SevenNet-l3i5 (machine-learned potential) gives PtPdSi (space group Pm) (+2.25% biaxial strain in the (001) plane) a volume of 15 Å³ per atom.
GGA-PBEsol predicts that spinel CoNi2S4 (space group Fd-3m) (at 8 GPa) has a volume of 13 Å³ per atom.
GGA-PBE predicts that LaMoGe3 (space group P63/mmc) has a volume of 20 Å³ per atom.
SevenNet-0 (machine-learned potential) predicts that Co4GeSi (space group Pmn21) has a volume of 11 Å³ per atom.
PET-OMat-S+D3(BJ) (machine-learned potential) predicts that Ge3N4 (space group P31c) (-1% uniaxial strain along [0001]) has a volume of 12 Å³ per atom.
SevenNet-0 (machine-learned potential) predicts that zirconium tungsten titanium silicide (ZrW2TiSi4) (space group Pmm2) ((100) in-plane biaxial strain of -0.5%) has a volume of 16 Å³ per atom.
MACE-MPA-0 (machine-learned potential) predicts that ZrSiO4 (space group P4/mmm) has a volume of 10 Å³ per atom. Measurements on ZrSiO4 (I41/amd) find a volume of 10.94 Å³/atom (diffraction).
AM05 gives wurtzite MgS (space group P63mc) a volume of 23 Å³ per atom. As measured, MgS (Fm-3m) has a volume of 17.61 Å³/atom (diffraction).